{"formula": "trigonal Se2TaTe2W", "sg": "P3m1", "xc": "rev-vdW-DF2", "remark": "doubtful", "density of states within about 0.4 eV of the Fermi level [states/eV per atom]": 0.456}
{"formula": "rhombohedral BaO3Ti", "experiment": "BaO3Ti (P4mm): band gap 3.2 eV (undoped)", "xc": "GW (G₀W₀@LDA)", "theoretical band gap [eV]": 4.3}
{"formula": "tetragonal MoO6S", "sg": "P4/mbm", "experiment": "MoO6S (C2/c): volume 14.02 Å³/atom (diffraction)", "xc": "r²SCAN", "volume [Å³/atom]": 11}
{"formula": "MgGeN2", "sg": "P3m1", "case": "+0.8% biaxial strain in the (0001) plane", "xc": "PET-MAD-S 1.6 (machine-learned potential)", "energy relative to the unstrained cell [meV/atom]": 1.559, "mean in-plane stress, positive in tension [GPa]": 2.571}
{"formula": "orthorhombic As3GaIn2", "sg": "Imm2", "case": "keeping the In2GaP3 lattice", "xc": "LDA", "theoretical band gap [eV]": 0.3}
{"formula": "orthorhombic CaO6PbZr2", "sg": "Amm2", "case": "pressurized to 8 GPa", "xc": "RPBE", "hole mass (harmonic mean over directions) [m_e]": 0.544}
{"formula": "Zr3Se", "sg": "P6322", "xc": "GGA-PBEsol", "remark": "without LO-TO splitting", "highest zone-center phonon frequency [cm-1]": 311}
{"formula": "MgCdSe2", "sg": "R3m", "xc": "RPBE", "theoretical band gap [eV]": 1.3}
{"formula": "Ni3Al", "sg": "Fm-3m", "case": "at 3 GPa", "experiment": "Ni3Al (Cu3Au type, Pm-3m) at ambient pressure: band gap 0 eV (a metal, no gap)", "xc": "GGA-PBEsol", "theoretical band gap [eV]": 0.0}
{"formula": "rock salt SrTe", "experiment": "smallest direct gap 3.6 eV (optical spectroscopy)", "xc": "WC", "theoretical band gap [eV]": 1.6}
{"formula": "ordered W0.5Mo0.5Se2", "case": "ultrathin sheet, biaxial in-plane strain ε = -2.4%", "xc": "SevenNet-0 (machine-learned potential)", "energy relative to the unstrained cell [meV/atom]": 16.07, "mean in-plane stress, positive in tension [N/m]": -3.518}
{"formula": "cubic ordered Sn0.25Si0.75C", "sg": "P-43m", "case": "under uniaxial strain of +1.6% in the [111] direction, other dimensions fixed", "xc": "r²SCAN", "hole mass (harmonic mean over directions) [m_e]": 0.590, "energy relative to the unstrained cell [meV/atom]": 4.256, "uniaxial stress, positive in tension [GPa]": 7.261}